Simulation summary

According to DFT-LDA, SiGe (R-3m) has a second-order elastic constant C$_{33}$ of 184.4 GPa, a second-order elastic constant C$_{44}$ of 55.55 GPa, a ν$_{VRH}$ of 0.209, a calculated Vickers hardness (empirical relation) of 9.298 GPa, an aggregate compressional wave velocity V$_{P}$ of 6.428 km/s and a speed of sound (shear waves, polycrystal) of 3.897 km/s. At the optB88-vdW level, Rb$_{2}$Sn$_{2}$O$_{5}$ (P4/mmm) shows a second-order elastic constant C$_{33}$ of 88.89 GPa, a second-order elastic constant C$_{44}$ of 31.06 GPa, a ν$_{VRH}$ of 0.314, an aggregate compressional wave velocity V$_{P}$ of 4.662 km/s, a speed of sound (shear waves, polycrystal) of 2.430 km/s and a θ$_{D}$^el of 314.1 K. At the GGA-PBE level, K$_{6}$BiAs (P4/mmm) shows a second-order elastic constant C$_{33}$ of 15.81 GPa, a second-order elastic constant C$_{44}$ of 11.89 GPa, a ν$_{VRH}$ of 0.285, an aggregate compressional wave velocity V$_{P}$ of 2.730 km/s, a speed of sound (shear waves, polycrystal) of 1.497 km/s and a θ$_{D}$^el of 147.8 K. At the GGA-PBE level, HgMg2STe2 (P3m1) shows a second-order elastic constant C$_{33}$ of 65.99 GPa, a second-order elastic constant C$_{44}$ of 12.44 GPa, a ν$_{VRH}$ of 0.338, an aggregate compressional wave velocity V$_{P}$ of 3.461 km/s, a speed of sound (shear waves, polycrystal) of 1.712 km/s and a θ$_{D}$^el of 181.8 K. At the revPBE level, ordered Ga$_{0.5}$Al$_{0.5}$P (P3m1) shows a second-order elastic constant C$_{33}$ of 165.1 GPa, a second-order elastic constant C$_{44}$ of 38.34 GPa, a ν$_{VRH}$ of 0.250, a calculated Vickers hardness (empirical relation) of 7.005 GPa, an aggregate compressional wave velocity V$_{P}$ of 6.735 km/s and a speed of sound (shear waves, polycrystal) of 3.888 km/s. According to GGA-PBE, ordered CsBr$_{0.5}$I$_{0.5}$ (P4/mmm) has a second-order elastic constant C$_{33}$ of 23.89 GPa and a second-order elastic constant C$_{44}$ of 3.73 GPa. At the DFT-LDA level, 1T-SnSe2 (P-3m1) shows a second-order elastic constant C$_{33}$ of 32.95 GPa, a second-order elastic constant C$_{44}$ of 11.03 GPa and a ν$_{VRH}$ of 0.276. At the GGA-PBEsol level, Pb₃SSeTe (P3m1) shows a second-order elastic constant C$_{33}$ of 73.52 GPa, a second-order elastic constant C$_{44}$ of 47.36 GPa, a ν$_{VRH}$ of 0.262, an aggregate compressional wave velocity V$_{P}$ of 3.338 km/s, a speed of sound (shear waves, polycrystal) of 1.895 km/s and a θ$_{D}$^el of 204.1 K. When CdSe (P63mc) is measured, the C33 is 83.6 GPa (single crystal, 298 K), the C44 is 13.4 GPa, the Poisson's ratio is 0.37, the longitudinal speed of sound is 3.57 km/s (single crystal, low temperature, resonant Brillouin scattering), the transverse speed of sound is 1.59 km/s and the Debye temperature is 181 K. At the PBE+D3(BJ) level, wurtzite CdSe (P63mc) shows a second-order elastic constant C$_{33}$ of 79.20 GPa, a second-order elastic constant C$_{44}$ of 10.04 GPa, a ν$_{VRH}$ of 0.393, an aggregate compressional wave velocity V$_{P}$ of 3.494 km/s, a speed of sound (shear waves, polycrystal) of 1.466 km/s and a θ$_{D}$^el of 160.9 K. According to r²SCAN, Ca$_{3}$MgO$_{4}$ (P4/mmm) has a second-order elastic constant C$_{33}$ of 242.1 GPa, a second-order elastic constant C$_{44}$ of 86.38 GPa, a ν$_{VRH}$ of 0.213, an aggregate compressional wave velocity V$_{P}$ of 8.392 km/s, a speed of sound (shear waves, polycrystal) of 5.067 km/s and a θ$_{D}$^el of 712.5 K. According to PBE+D3(BJ), MoSSe (P6$_{3}$mc) has a second-order elastic constant C$_{33}$ of 68.04 GPa and a second-order elastic constant C$_{44}$ of 22.41 GPa. According to GGA-PBEsol, wurtzite ZnSe has a second-order elastic constant C$_{33}$ of 123.1 GPa and a second-order elastic constant C$_{44}$ of 23.27 GPa. According to r²SCAN, CaCd$_{2}$P$_{2}$ (P$\bar{3}$m1) has a second-order elastic constant C$_{33}$ of 98.36 GPa, a second-order elastic constant C$_{44}$ of 34.01 GPa, a ν$_{VRH}$ of 0.247, an aggregate compressional wave velocity V$_{P}$ of 4.798 km/s, a speed of sound (shear waves, polycrystal) of 2.780 km/s and a θ$_{D}$^el of 325.6 K. At the GGA-PBE level, SnGeO4 (I-4m2) shows a second-order elastic constant C$_{33}$ of 221.2 GPa, a second-order elastic constant C$_{44}$ of 58.15 GPa, a ν$_{VRH}$ of 0.321, an aggregate compressional wave velocity V$_{P}$ of 6.475 km/s, a speed of sound (shear waves, polycrystal) of 3.325 km/s and a θ$_{D}$^el of 477.8 K. According to GGA-PBE, ordered Sn$_{1.5}$Ge$_{1.5}$N$_{4}$ (R3) has a second-order elastic constant C$_{33}$ of 265.4 GPa, a second-order elastic constant C$_{44}$ of 53.05 GPa, a ν$_{VRH}$ of 0.293, a calculated Vickers hardness (empirical relation) of 8.853 GPa, an aggregate compressional wave velocity V$_{P}$ of 5.766 km/s and a speed of sound (shear waves, polycrystal) of 3.120 km/s. At the DFT-LDA level, InGa$_{2}$N$_{3}$ (P3m1) shows a second-order elastic constant C$_{33}$ of 368.9 GPa, a second-order elastic constant C$_{44}$ of 69.00 GPa, a ν$_{VRH}$ of 0.296, a calculated Vickers hardness (empirical relation) of 12.55 GPa, an aggregate compressional wave velocity V$_{P}$ of 6.583 km/s and a speed of sound (shear waves, polycrystal) of 3.544 km/s. At the GGA-PBE level, In2O3 (P-3m1) shows a second-order elastic constant C$_{33}$ of 82.52 GPa and a second-order elastic constant C$_{44}$ of 51.71 GPa. According to DFT-LDA, SnBrI (P3m1) has a second-order elastic constant C$_{33}$ of 24.14 GPa and a second-order elastic constant C$_{44}$ of 8.74 GPa. At the WC level, ordered Na$_{0.5}$Li$_{0.5}$CuSe (P4mm) shows a second-order elastic constant C$_{33}$ of 49.27 GPa, a second-order elastic constant C$_{44}$ of 17.77 GPa, a ν$_{VRH}$ of 0.292, an aggregate compressional wave velocity V$_{P}$ of 3.714 km/s, a speed of sound (shear waves, polycrystal) of 2.012 km/s and a θ$_{D}$^el of 257.1 K. At the r²SCAN level, D022 VAl$_{3}$ (I4/mmm) shows a second-order elastic constant C$_{33}$ of 287.8 GPa, a second-order elastic constant C$_{44}$ of 115.8 GPa, a ν$_{VRH}$ of 0.171, an aggregate compressional wave velocity V$_{P}$ of 8.598 km/s, a speed of sound (shear waves, polycrystal) of 5.414 km/s and a θ$_{D}$^el of 729.1 K. At the optB88-vdW level, LiMgBi (P4/nmm) shows a second-order elastic constant C$_{33}$ of 55.30 GPa and a second-order elastic constant C$_{44}$ of 25.12 GPa. According to optB88-vdW, KCuF$_{2}$ (P4/mmm) has a second-order elastic constant C$_{33}$ of 100.5 GPa, a second-order elastic constant C$_{44}$ of 13.99 GPa and a ν$_{VRH}$ of 0.375. Experiment gives MoTe2 (P63/mmc) at ambient pressure a C33 of 54 GPa (Raman interlayer breathing mode frequencies) and a C44 of 25 GPa (Raman interlayer shear mode frequencies). At the DFT-LDA level, 2H-MoTe$_{2}$ (at 1 GPa) shows a second-order elastic constant C$_{33}$ of 68.74 GPa and a second-order elastic constant C$_{44}$ of 27.45 GPa. At the GGA-PBEsol level, In3AlN4 (P3m1) shows a second-order elastic constant C$_{33}$ of 275.2 GPa and a second-order elastic constant C$_{44}$ of 52.58 GPa.